- gold phosphide (Au<sub>2</sub>P<sub>3</sub>) (C2/m), at 3 GPa: PET-OMat-S (machine-learned potential) atomic volume 18.7 Å³/atom; vs measured: Au2P3 (C2/m) at ambient pressure: volume = 18.77 Å³/atom (diffraction)
- Mg2Pb3Se5 (I4/mmm), +0.8% uniaxial strain along [100]: DFT (PBE) atomic volume 27.0 Å³/atom
- Nb<sub>3</sub>N<sub>2</sub>O<sub>3</sub> (Cmc2<sub>1</sub>): WC atomic volume 13.0 Å³/atom
- 4H-SiC, -0.5% uniaxial strain along [0001]: DFT (r2SCAN) atomic volume 10.3 Å³/atom; vs measured: unstrained SiC (R3m): volume = 10.33 Å³/atom (diffraction)
- beta-Ge<sub>3</sub>N<sub>4</sub>, started as P63/m: r2SCAN+rVV10 atomic volume 12.5 Å³/atom
- tantalum oxide (Ta<sub>2</sub>O<sub>5</sub>) (I4/mmm): MACE-MPA-0+D3(BJ) (machine-learned potential) atomic volume 18.8 Å³/atom; vs measured: Ta2O5 (Pmmm): volume = 12.73 Å³/atom (diffraction)
- Au5Sn (R32), -3% uniaxial strain along [1-100]: PET-OMat-S (machine-learned potential) atomic volume 18.9 Å³/atom; vs measured: unstrained Au5Sn (R32): volume = 17.88 Å³/atom (diffraction)
- rock salt LuSe (Fm-3m): PET-OMat-S (machine-learned potential) atomic volume 22.4 Å³/atom; vs measured: volume = 21.67 Å³/atom (diffraction)